Simulation summary

Within PET-OMat-S+D3(BJ) (machine-learned potential), In4P3As (space group R3m) is found to have an atomic volume of 26.3 Å³ per atom. Within PET-OMat-S (machine-learned potential), Co$_2$WSi$_3$ (space group #115) (+1.6% biaxial strain in the (001) plane) is found to have an atomic volume of 13.9 Å³ per atom. Within DFT-PBEsol, CSn$_4$ (space group #141) is found to have an atomic volume of 26.3 Å³ per atom. Within non-SCC DFTB (tight binding), moganite (silica) (space group #15) is found to have an atomic volume of 12.5 Å³ per atom. Experimentally, it has a volume of 12.67 Å³/atom (298 K, diffraction). Within PET-MAD-S 1.6 (machine-learned potential), TaRh$_2$Al (space group #123) (-3% uniaxial strain along [110]) is found to have an atomic volume of 14.4 Å³ per atom. Na2HgSnS2Te2 (space group Fmm2) (+1% uniaxial strain along [001]) was studied in DFT-PBEsol, where its atomic volume equals 32.0 Å³ per atom. Within MS-B86bl, La3Ru2Pb3 (space group C2/m) is found to have an atomic volume of 26.8 Å³ per atom. Ba2Cu2AsSbF2 (space group P4mm) (-1.2% biaxial strain in the (001) plane) was studied in DFT-PBEsol, where its atomic volume equals 21.0 Å³ per atom. InAl$_5$P$_6$ (space group #21) (-1.5% biaxial strain in the (001) plane) was studied in PET-MAD-S 1.6+D3(BJ) (machine-learned potential), where its atomic volume equals 20.7 Å³ per atom. NbMoRuCo (space group F-43m) (-1.2% uniaxial strain along [111]) was studied in DFT-r2SCAN (remark: doubtful), where its atomic volume equals 14.7 Å³ per atom. In$_2$BSbAs$_2$ (space group #44) was studied in DFT-PBEsol, where its atomic volume equals 24.6 Å³ per atom. Within DFT (LDA), ZnSbAs (space group #156) is found to have an atomic volume of 20.5 Å³ per atom. Within DFT-PBEsol, InAl$_2$As$_3$ (space group #9) is found to have an atomic volume of 24.5 Å³ per atom. BaSrCa$_4$P$_2$Bi$_2$ (space group #99) (P4mm order with 0% unlike pairs) was studied in DFT-PBEsol, where its atomic volume equals 35.5 Å³ per atom. Hg$_3$Mg$_5$S$_7$Se (space group #156) was studied in DFT-r2SCAN, where its atomic volume equals 24.3 Å³ per atom. Within PET-MAD-S 1.6 (machine-learned potential), CuGa$_2$PS$_2$ (space group #119) is found to have an atomic volume of 19.2 Å³ per atom. CH3N3O2Se (space group P-1) was studied in r2SCAN+D4, where its atomic volume equals 11.7 Å³ per atom. Within PET-OMat-S (machine-learned potential), CsRbNa2Cd2O4 (space group C2) (+1.2% biaxial strain in the (001) plane) is found to have an atomic volume of 19.7 Å³ per atom. Within DFT-PBEsol, Fe$_3$PtNi$_2$ (space group #65) is found to have an atomic volume of 11.7 Å³ per atom. Within DFT-HSE06, Sr2CuO2I (space group R-3m) (-2.4% biaxial strain in the (0001) plane) is found to have an atomic volume of 23.3 Å³ per atom. Within DFT-r2SCAN, Sr$_6$AsP$_2$At$_3$ (space group #15) is found to have an atomic volume of 36.5 Å³ per atom. Within HSE06+D3, C$_{10}$H$_8$BCl$_2$N$_2$ (space group #2) (at 2 GPa) is found to have an atomic volume of 9.9 Å³ per atom. Experimentally, C10H8BCl2N2 (P-1) at ambient pressure has a volume of 11.18 Å³/atom (100 K, diffraction). Within SevenNet-0 (machine-learned potential), Ba$_3$Sc$_2$HfO$_9$ (space group #164) (+1% biaxial strain in the (0001) plane) is found to have an atomic volume of 15.1 Å³ per atom. Within DFT-PBEsol, NbPd2 (space group Immm) (at 12 GPa) is found to have an atomic volume of 14.5 Å³ per atom.